DFT results

When unstrained CdS (P63mc) is measured, the band gap is 2.41 eV. Within DFT-PBEsol, wurtzite cadmium sulfide [No. 186] (-1% [11-20] uniaxial strain) is found to have a calculated energy band gap of 1.1 eV.
Experimentally, unstrained SiC (6H, P63mc) has a band gap of 3.02 eV (298 K). Within DD-PBE0, 6H-silicon carbide ((0001) biaxial strain, ε = +2.4%) is found to have a calculated energy band gap of 2.8 eV.
Ta5Pt [C2/m] (-0.75% biaxial strain in the (100) plane) was studied in optB88-vdW, where its calculated energy band gap equals 0.0 eV.
Measurements on PdCu (Pm-3m) find a band gap of 0 eV (metallic, no gap). PdCu [C2/m] was studied in DFT-PBEsol, where its calculated energy band gap equals 0.0 eV.
Within vdW-DF-cx, TiCu2Sn [No. 123] is found to have a calculated energy band gap of 0.0 eV.
Within B3PW91, LaMnSbO6 [No. 149] ((10-10) biaxial strain, ε = -2%) is found to have a calculated energy band gap of 4.4 eV.
Experimentally, unstrained SiO2 (phase not stated) has a band gap of 9.0 eV (indirect). Within DD-r2SCANH, coesite (silica) ((100) biaxial strain, ε = +2.4%) is found to have a calculated energy band gap of 10.0 eV.
Experiment gives BAs (cubic (zinc blende), F-43m) a band gap of 1.82 eV (single crystal, 300 K, UV-visible absorption). Within DFT-HSE06, wurtzite boron arsenide is found to have a calculated energy band gap of 1.8 eV.
ScGe2GaSeS4 [No. 8] (cell parameters taken from ScGe2SbSeS4) was studied in M05, where its calculated energy band gap equals 1.4 eV.
Within DFT-PBEsol, CO2 [C2] (-3% biaxial strain in the (001) plane) is found to have a calculated energy band gap of 7.9 eV.
Within DFT-r2SCAN, MgFe2O3 [No. 12] (remark: not the ground state) is found to have a calculated energy band gap of 0.5 eV.
In the lab, unstrained ZnGeP2 (chalcopyrite, I-42d) shows a band gap of 2.2 eV (298 K). chalcopyrite ZnGeP2 [I-42d] (+2.4% biaxial strain in the (001) plane) was studied in DFT-HSE06, where its calculated energy band gap equals 1.8 eV.
Cs2Te5 [C2/m] was studied in mTASK, where its calculated energy band gap equals 1.4 eV.
Measurements on unstrained Mg (P63/mmc) find a band gap of 0 eV (a metal, no gap). hcp Mg [P63/mmc] (-1.2% uniaxial strain along [11-20]) was studied in DFT-HSE06, where its calculated energy band gap equals 0.0 eV.
La4GeP [No. 123] was studied in DFT-HSE06, where its calculated energy band gap equals 0.0 eV.
Lu3SnC [Pm-3m] was studied in PBEsol+SOC, where its calculated energy band gap equals 0.0 eV.
Within DFT-r2SCAN, Sr5MgO6 [No. 12] ((100) biaxial strain, ε = +2%) is found to have a calculated energy band gap of 3.9 eV.
Hf2CAs [R3m] was studied in DFT-HSE06, where its calculated energy band gap equals 0.0 eV.
ordered Zr0.75Ti0.25S2 [No. 166] was studied in HSE06+D3(BJ), where its calculated energy band gap equals 1.3 eV.
In the lab, AgInSe2 (I-42d) shows a band gap of 1.2 eV. tetragonal silver indium selenide was studied in DFT-HSE06, where its calculated energy band gap equals 0.9 eV.
Within r2SCAN+D3(BJ), ordered Hg0.25Zn0.75S [No. 8] is found to have a calculated energy band gap of 1.7 eV.
ordered Sn0.5Ge0.5 [No. 51] (pressurized to 6 GPa) was studied in DFT-HSE06, where its calculated energy band gap equals 0.0 eV.
Within DFT-HSE06, Ti3Mo3IrCu [R3] is found to have a calculated energy band gap of 0.0 eV.
BeZn3S2Se2 [Pm] was studied in HISS, where its calculated energy band gap equals 3.5 eV.
ScTi [No. 187] (SL with (m, n) = (1, 1)) was studied in PBEsol+DMFT, where its calculated energy band gap equals 0.0 eV.
Within PBEsol+DMFT, CrMoNi10 [No. 139] is found to have a calculated energy band gap of 0.0 eV.
ordered In0.75Al0.25Sb [No. 6] was studied in revPBE0, where its calculated energy band gap equals 1.3 eV.
Within DFT-HSE06, copper(I) tetracyanoborate (CuBC4N4) [No. 215] ((111) biaxial strain, ε = -2.4%) is found to have a calculated energy band gap of 4.8 eV.
Within r2SCAN0, PdPtSn2S8 [No. 2] ((100) biaxial strain, ε = +1.2%) is found to have a calculated energy band gap of 1.8 eV.
Within DD-RSH-CAM, NaMgBN2 [No. 119] is found to have a calculated energy band gap of 4.5 eV.
Within HISS+SOC, Pb3SnS2Se2 [No. 166] is found to have a calculated energy band gap of 0.2 eV.
L12 TaIr3 [No. 221] was studied in r2SCAN+SOC, where its calculated energy band gap equals 0.0 eV.